Simulation summary

trigonal Zr3O (space group P-31c, #163) was studied in DFT (r2SCAN), where its atomic volume equals 18.0 Å3/atom. Measurements on Zr3O (R-3c) find a volume of 17.83 Å³/atom (diffraction).

Vac_{B}⁰ (site 1 of 4) in rhombohedral B2NP (space group R3m, #160) (periodic cell with 32 atoms) was studied in DFT (PBEsol), where its DOS within ~0.4 eV of EF equals 0.115 states/eV per atom.

Ni_{Pd} (site 1 of 4) in tetragonal Pd9Al2Bi (space group P4/mmm, #123) (on 1 of 36 sublattice sites) was studied in DFT (r2SCAN), where its DOS within ~0.4 eV of EF equals 0.563 states/eV per atom.

Within DFT (r2SCAN), a neutral Ge vacancy (next to 4 Cu and 4 Ta) in TaCuGe2 (space group P4/nmm) (32-atom cell, from the pure elements) is found to have a formation enthalpy of 1.63 eV.

monoclinic barium tellurate (space group P2_1/c, #14) was studied in hybrid DFT (HSE06), where its separation of the closest pair of atoms equals 1.844 Å.

Fe_{Cr} in cubic Cr6AlP (space group Pm-3, #200) (on 1 of 24 sublattice sites) was studied in DFT (r2SCAN), where its DOS within ~0.4 eV of EF equals 0.713 states/eV per atom.

Within Stillinger-Weber (force field), trigonal Hg2Zn2SeTe3 (space group P3m1, #156) is found to have an atomic volume of 29.6 Å3/atom.

The (11-20) surface plane of rhombohedral BaIr2PdGa4 (space group R-3m, #166) (4.3 Å thick film) was studied in hybrid DFT (HSE06), where its computed band gap equals 0.00 eV.

Within WC, a nanosheet of NaAlP2Se6 is found to have an ionization energy of 6.10 eV.

Nb_{Zn} in tetragonal zinc tantalate (space group P4_2/mnm, #136) (on 1 of 4 sublattice sites) was studied in r2SCAN+rVV10, where its substitution energy E_sub equals 0.03 eV.

Cd_{Al} (site 3 of 3) in orthorhombic Sr2Au3AgAl4 (space group C222, #21) (on 1 of 12 sublattice sites) was studied in hybrid DFT (HSE06), where its DOS within ~0.4 eV of EF equals 0.397 states/eV per atom.

Within TM, the (010) surface plane of monoclinic Sn2Ge3S2Se3 (space group Cm, #8) (5.9 Å thick film) is found to have an E_vac − E_CBM of 4.05 eV.

Within DFT (PBEsol), Zn substituting for Pt (next to 6 Te) in Pt2Te3 (space group C2/m) (1 in 12) is found to have a substitution energy E_sub of 1.08 eV.

Within WC, Te_{Sc}⁰ (site 2 of 2) in monoclinic Sc6As5Te (space group C2/m, #12) (periodic cell with 36 atoms) is found to have a DOS within ~0.4 eV of EF of 0.301 states/eV per atom.

cubic molybdenum mononitride (space group Pm-3m, #221) was studied in DFT (PBEsol), where its DOS within ~0.4 eV of EF equals 0.371 states/eV per atom.

Within hybrid DFT (HSE06), the (110) surface plane of tetragonal Hf4ZrC2N3 (space group I4mm, #107) (6.8 Å thick film) is found to have a DOS within ~0.2 eV of EF of 0.183 states/eV per atom.

Within PET-OMat-S (machine-learned potential), Vac_{In}⁰ in tetragonal BaIn2Sb (space group P4mm, #99) (pure-element reservoirs, 32-atom supercell) is found to have a formation enthalpy of 0.51 eV.

Within DFT (r2SCAN), rhombohedral Ru2Rh2Co3 (space group R3m, #160) is found to have an a-axis lattice constant of 2.640 Å, a c-axis length of 44.26 Å, a calculated density of 10.90 g/cc, a mean nearest-neighbour (NN) spacing of 2.561 Å and a separation of the closest pair of atoms of 2.469 Å.

Within r2SCAN+SOC, the (001) surface plane of monoclinic Ca8Mg2Rh (space group C2/m, #12) (13.4 Å thick film) is found to have an electron work function of 2.92 eV.

C_{Ga} in chalcopyrite copper thiogallate (C doping level: 10%) was studied in hybrid DFT (HSE06) (remark: doubtful: the cell's symmetry or starting geometry may have kept it from a lower structure), where its computed largest spacing between adjacent energy levels near the Fermi level equals 1.447 eV and its computed gap between the highest occupied and lowest unoccupied levels equals 0.000 eV. Experiment gives undoped CuGaS2 (chalcopyrite, I-42d) a band gap of 2.38 eV (298 K).

Te_{Br} in rhombohedral KIBr2 (space group R-3m, #166) (on 1 of 14 sublattice sites) was studied in DFT (PBEsol), where its computed largest spacing between adjacent energy levels near the Fermi level equals 0.731 eV.

Within DFT (LDA), the (010) surface of YIr2B2 (space group Fddd) (9.2 Å film) is found to have a DOS within ~0.2 eV of EF of 0.439 states/eV per atom.

A thin film exposing the (101) face of Hf2Ni2Ga (thickness ≈ 12 Å, indices referred to the ordered cell, Fe substituted for the outermost Ni) was studied in HSEsol, where its net spin moment equals 0.10 μB/atom.

Within TPSS, orthorhombic Cu4Zn2SiGeS4Te4 (space group Amm2, #38) (remark: doubtful: it includes the strain energy of another functional's geometry) is found to have a ΔHf of -0.21 eV/atom.

MnCoPt4Ni8 (space group P-1) was studied in hybrid DFT (HSE06) (remark: doubtful: the run may have ended in a false, metastable or unconverged electronic or spin state), where its DOS within ~0.4 eV of EF equals 0.295 states/eV per atom, its spin polarization near the Fermi level equals -18.11 % and its maximum spin magnetic moment on a single atom equals 4.123 Bohr magnetons.

Within DFT (LDA), Ca2Co4Ga5Ge (space group Cm) (close pair) is found to have a DOS within ~0.4 eV of EF of 0.649 states/eV per atom.

MnBiSe2Br (space group Pnma) was studied in HSEsol (remark: not the ground state), where its maximum spin magnetic moment on a single atom equals 4.636 Bohr magnetons.

The (110) surface plane of tetragonal V5Mo4 (space group I4/mmm, #139) (12.9 Å thick film) was studied in DFT (r2SCAN), where its electron work function equals 4.73 eV.

Within DFT (r2SCAN), a thin film exposing the (010) face of calcium magnesium dioxide (ca. 9 Å thick, outermost magnesium exchanged for zinc) is found to have an ionization energy of 4.34 eV.

Ga_{Si} (next to 1 Mo, 5 Si, 2 V and 2 W) in monoclinic V2WMoSi8 (space group P2/m, #10) (on 1 of 16 sublattice sites) was studied in DFT (PBEsol), where its DOS within ~0.4 eV of EF equals 0.359 states/eV per atom.

Vac_{Br}⁰ in a sheet of ZrSHBr (periodic cell with 48 atoms) was studied in DFT (LDA) (remark: doubtful), where its ionization energy equals 6.18 eV.

Ti2HfMoC4 (space group C2/m) was studied in DFT (r2SCAN), where its a-axis lattice constant equals 10.33 Å, its lattice parameter b equals 3.120 Å, its c-axis length equals 5.401 Å, its calculated density equals 8.106 g/cc, its mean nearest-neighbour (NN) spacing equals 2.177 Å and its β angle of the conventional unit cell equals 100.2 °.